Calculated properties

Ti2CSe (No. 194) | GGA-PBE | bulk modulus: 162 GPa
intermetallic Y2Os3Pt (No. 194), no spin | GGA-PBE | bulk modulus: 196 GPa
zirconium vanadium germanide ZrVGe (No. 139) | r²SCAN | bulk modulus: 156 GPa
scandium nickel antimonide ScNi2Sb (No. 225) | r²SCAN | bulk modulus: 143 GPa
tungsten ruthenium tin boride W2Ru5SnB2 (No. 127) | GGA-PBE | bulk modulus: 276 GPa
GaAlP2O8 (No. 5) | r²SCAN | bulk modulus: 15 GPa; vs expt.: Al0.5Ga0.5PO4 (alloy, C2221): bulk modulus = 19 GPa (synchrotron X-ray diffraction in a diamond anvil cell)
hafnium tantalum nitride Hf3Ta2N4 (No. 166), no spin | r²SCAN | bulk modulus: 282 GPa
tin tantalum sulfide SnTaS2 (No. 194) | r²SCAN | bulk modulus: 79 GPa
chromium vanadium nitride CrV2N3 (No. 189) | GGA-PBE | bulk modulus: 341 GPa
lutetium hafnium arsenide LuHfAs2 (No. 115), no spin | r²SCAN | bulk modulus: 71 GPa
intermetallic Pr5Ru3Al2 (No. 199) | r²SCAN | bulk modulus: 77 GPa
rhombohedral Sn2K2O3 | r²SCAN | bulk modulus: 33 GPa
ReOs3B2 (P3m1) | r²SCAN | bulk modulus: 388 GPa
titanium vanadium nitride TiVN2 (No. 166) | r²SCAN | bulk modulus: 271 GPa
double perovskite CrFeBi2O6 | r²SCAN+U | bulk modulus: 125 GPa
titanium tin sulfide Ti5SnS4 (No. 187) | GGA-PBE | bulk modulus: 125 GPa